Computed values

Compound, Space group, System, Method, Remark, Result, measured
hexagonal perovskite RbNiCl3, -, -1.5% biaxial strain in the (0001) plane, GGA-PBE, -, a-axis lattice constant 7.005 Å; lattice parameter c 6.002 Å; theoretical density 3.262 g/cm³; average nearest-neighbor distance 2.630 Å; minimum first-shell distance around Ni 2.411 Å; distance from nickel to the furthest atom in its first coordination sphere 2.411 Å, "unstrained RbNiCl3 (P63/mmc): a = 6.955, c = 5.906 Å (diffraction)"
S1 Se1 Sn1, P2/m, +3% uniaxial strain along [001], PBE+D3(BJ), -, a-axis lattice constant 5.844 Å; lattice parameter b 3.738 Å; lattice parameter c 6.685 Å; theoretical density 5.225 g/cm³; average nearest-neighbor distance 2.647 Å; minimum first-shell distance around S 2.608 Å, -
Ge1 Pd2 Pt2 Si3, Pm, -1.5% uniaxial strain along [010], GGA-PBEsol, -, a-axis lattice constant 5.625 Å; lattice parameter b 3.517 Å; lattice parameter c 6.067 Å; theoretical density 10.51 g/cm³; average nearest-neighbor distance 2.443 Å; minimum first-shell distance around Pt 2.407 Å, -
Ga1 In1 O6 Sc2, R3, -0.75% uniaxial strain along [11-20], GGA-PBE, -, a-axis lattice constant 5.332 Å; lattice parameter c 14.41 Å; theoretical density 5.229 g/cm³; average nearest-neighbor distance 2.033 Å; minimum first-shell distance around In 2.144 Å; distance from indium to the furthest atom in its first coordination sphere 2.302 Å, -
Li4Cr3MnO8, P-1, -, PBE+U, -, a-axis lattice constant 5.850 Å; lattice parameter b 5.901 Å; lattice parameter c 5.934 Å, -
Cd1 Zn11, Pmm2, +1% biaxial strain in the (100) plane, GGA-PBE, -, a-axis lattice constant 2.771 Å; lattice parameter b 14.04 Å; lattice parameter c 4.891 Å; theoretical density 7.256 g/cm³; average nearest-neighbor distance 2.758 Å; minimum first-shell distance around Cd 2.771 Å, -
P3 Sn1, R-3m, -, GGA-PBE, -, a-axis lattice constant 7.460 Å; lattice parameter c 10.77 Å; theoretical density 4.061 g/cm³; average nearest-neighbor distance 2.354 Å; minimum first-shell distance around Sn 2.709 Å; distance from tin to the furthest atom in its first coordination sphere 2.968 Å, "a = 7.378, c = 10.512 Å (diffraction), density 4.1 g/cm³ (273 K)"
Ag5 Cu1 Sn2, Pm, -, GGA-PBE, -, a-axis lattice constant 5.149 Å; lattice parameter b 4.809 Å; lattice parameter c 6.030 Å; theoretical density 9.345 g/cm³; average nearest-neighbor distance 2.910 Å; cell angle beta (conventional cell) 90.27 degrees, -
Hf1 O6 Sr2 Ti1, Pmm2, -, r²SCAN, -, a-axis lattice constant 4.026 Å; lattice parameter b 7.971 Å; lattice parameter c 4.058 Å; theoretical density 6.345 g/cm³; average nearest-neighbor distance 2.103 Å, -
Hf5 N6 Zr1, C2/m, -1% biaxial strain in the (001) plane, GGA-PBEsol, -, a-axis lattice constant 5.458 Å; lattice parameter b 9.458 Å; lattice parameter c 5.546 Å; theoretical density 13.11 g/cm³; average nearest-neighbor distance 2.222 Å; minimum first-shell distance around Zr 2.275 Å, -
Hg1 S1 Te1 Zn1, P3m1, -, GGA-PBEsol, -, a-axis lattice constant 4.222 Å; lattice parameter c 6.888 Å; theoretical density 6.647 g/cm³; average nearest-neighbor distance 2.454 Å, -
theta-Al2O3, -, +0.5% biaxial strain in the (001) plane, GGA-PBE, -, a-axis lattice constant 11.99 Å; lattice parameter b 2.954 Å; lattice parameter c 5.656 Å; theoretical density 3.486 g/cm³; average nearest-neighbor distance 1.805 Å; minimum first-shell distance around Al 1.771 Å, "Al2O3 (C2/m): a = 11.795, b = 2.91, c = 5.621 Å (powder, diffraction structure refinement, on the paper's own axes); unstrained Al2O3 (θ, C2/m): density 3600 kg/m³ (approximate value)"
Ti3Co3Ge2Si, P-6, -, GGA-PBEsol, -, a-axis lattice constant 6.033 Å; lattice parameter c 3.726 Å; theoretical density 6.982 g/cm³; average nearest-neighbor distance 2.397 Å; minimum first-shell distance around Ti 2.558 Å; distance from titanium to the furthest atom in its first coordination sphere 2.677 Å, -
Cd1 Co1 O2, P-4m2, +0.5% uniaxial strain along [110], GGA-PBEsol, -, a-axis lattice constant 3.351 Å; lattice parameter c 4.791 Å; theoretical density 6.278 g/cm³; average nearest-neighbor distance 1.998 Å; minimum first-shell distance around Cd 2.211 Å; distance from cadmium to the furthest atom in its first coordination sphere 2.211 Å, -
Ge1 Hf2 O8 Zr1, P2/m, -0.5% biaxial strain in the (001) plane, r²SCAN, -, a-axis lattice constant 4.695 Å; lattice parameter b 3.142 Å; lattice parameter c 9.533 Å; theoretical density 7.662 g/cm³; average nearest-neighbor distance 1.996 Å; minimum first-shell distance around Zr 2.076 Å, -
h-BN, -, -1.5% biaxial strain in the (0001) plane, rev-vdW-DF2, -, a-axis lattice constant 2.472 Å; lattice parameter c 6.531 Å; theoretical density 2.384 g/cm³; average nearest-neighbor distance 1.427 Å; minimum first-shell distance around N 1.427 Å; distance from nitrogen to the furthest atom in its first coordination sphere 1.427 Å, "unstrained BN (graphite-like, P63/mmc): density 2.25 g/cm³ (crystal specific gravity); unstrained BN (hexagonal, graphite-type, P63/mmc): a = 2.504, c = 6.6 Å"
C1 Cr1 Mo1 N1, P3m1, -1% biaxial strain in the (0001) plane, GGA-PBEsol, -, a-axis lattice constant 2.944 Å; lattice parameter c 5.748 Å; theoretical density 6.697 g/cm³; average nearest-neighbor distance 1.870 Å; minimum first-shell distance around Cr 1.812 Å; distance from chromium to the furthest atom in its first coordination sphere 1.885 Å, -
Hf1 Mo2 N4 W1, P2/m, at 2 GPa, GGA-PBE, -, a-axis lattice constant 4.985 Å; lattice parameter b 2.915 Å; lattice parameter c 5.771 Å; theoretical density 12.09 g/cm³; average nearest-neighbor distance 2.193 Å; minimum first-shell distance around N 2.178 Å, -
Bi2 La1 Li1, P4/nmm, -, r²SCAN, -, a-axis lattice constant 4.508 Å; lattice parameter c 11.30 Å; theoretical density 8.154 g/cm³; average nearest-neighbor distance 3.083 Å; minimum first-shell distance around Li 2.881 Å; distance from lithium to the furthest atom in its first coordination sphere 3.699 Å, -
Cl1 H1 Na2, R-3m, -, GGA-PBEsol, -, a-axis lattice constant 3.722 Å; lattice parameter c 18.30 Å; theoretical density 1.870 g/cm³; average nearest-neighbor distance 2.589 Å; minimum first-shell distance around H 2.538 Å; distance from hydrogen to the furthest atom in its first coordination sphere 2.538 Å, -
MgZnGe2O6, R3, -, GGA-PBEsol, -, a-axis lattice constant 4.976 Å; lattice parameter c 13.84 Å; theoretical density 5.554 g/cm³; average nearest-neighbor distance 1.909 Å; minimum first-shell distance around Zn 1.990 Å; distance from zinc to the furthest atom in its first coordination sphere 1.990 Å, -
Bi2Te2Se, R3m, +0.8% uniaxial strain along [1-100], PBE+D3(BJ), -, a-axis lattice constant 4.332 Å; lattice parameter c 29.42 Å; theoretical density 7.874 g/cm³; average nearest-neighbor distance 3.024 Å; minimum first-shell distance around Bi 2.908 Å; distance from bismuth to the furthest atom in its first coordination sphere 3.268 Å, "unstrained Bi2Te2Se (kawazulite, R-3m): density 7.5 g/cm³"
Mn1 N2 Na4 S1, P4/mmm, at 1.5 GPa, r²SCAN, -, a-axis lattice constant 3.697 Å; lattice parameter c 8.582 Å; theoretical density 2.931 g/cm³; average nearest-neighbor distance 2.250 Å; minimum first-shell distance around Na 2.371 Å; distance from sodium to the furthest atom in its first coordination sphere 2.455 Å, -
bcc Mo, -, -, r²SCAN, -, a-axis lattice constant 3.154 Å; theoretical density 10.15 g/cm³; average nearest-neighbor distance 2.732 Å, "a = 3.146 Å (powder, 309 K, X-ray diffraction), density 10.28 g/cm³ (bcc, 293 K)"
C1 In2 Te1, R-3m, at 1 GPa, GGA-PBE, -, a-axis lattice constant 3.676 Å; lattice parameter c 21.17 Å; theoretical density 7.423 g/cm³; average nearest-neighbor distance 2.617 Å; minimum first-shell distance around In 2.441 Å; distance from indium to the furthest atom in its first coordination sphere 2.441 Å, -
Li1 Mn2 O3, C2/c, +2% biaxial strain in the (100) plane, GGA-PBEsol, not the ground state, a-axis lattice constant 5.252 Å; lattice parameter b 8.697 Å; lattice parameter c 9.984 Å; theoretical density 4.828 g/cm³; average nearest-neighbor distance 2.013 Å; minimum first-shell distance around Li 2.135 Å, -
Sr2Fe2OS2F2, I4/mmm, no spin, GGA-PBE, -, a-axis lattice constant 3.904 Å; lattice parameter c 17.58 Å; theoretical density 5.019 g/cm³; average nearest-neighbor distance 2.288 Å, "Sr2Fe2OS2F2 (I4/mmm): a = 4.04, c = 17.998 Å (293 K, diffraction)"
Ge3 Na1 P3, Pmc21, -, GGA-PBE, -, a-axis lattice constant 3.670 Å; lattice parameter b 8.500 Å; lattice parameter c 10.53 Å; theoretical density 3.373 g/cm³; average nearest-neighbor distance 2.461 Å; minimum first-shell distance around P 2.349 Å, "a = 3.628, b = 8.407, c = 10.332 Å (93 K, diffraction, on the paper's own axes)"
Sr2NbTiO6, P4/mmm, -0.5% biaxial strain in the (001) plane, GGA-PBEsol, -, a-axis lattice constant 3.943 Å; lattice parameter c 7.935 Å; theoretical density 5.547 g/cm³; average nearest-neighbor distance 2.118 Å; minimum first-shell distance around Sr 2.709 Å; distance from strontium to the furthest atom in its first coordination sphere 2.887 Å, -
Co1 Fe1 Mn1 Ni1, Pmm2, -, GGA-PBEsol, -, a-axis lattice constant 2.437 Å; lattice parameter b 3.474 Å; lattice parameter c 4.886 Å; theoretical density 9.168 g/cm³; average nearest-neighbor distance 2.396 Å, -
In1 S1, I4/mcm, +1.5% uniaxial strain along [001], GGA-PBE, -, a-axis lattice constant 7.913 Å; lattice parameter c 6.772 Å; theoretical density 4.601 g/cm³; average nearest-neighbor distance 2.736 Å; minimum first-shell distance around S 2.519 Å; distance from sulfur to the furthest atom in its first coordination sphere 2.519 Å, unstrained In1 S1 (Pnnm): density 5.18 g/cm³
Hf1 O8 Si3, R3m, -, GGA-PBEsol, -, a-axis lattice constant 5.440 Å; lattice parameter c 27.81 Å; theoretical density 2.731 g/cm³; average nearest-neighbor distance 1.639 Å, -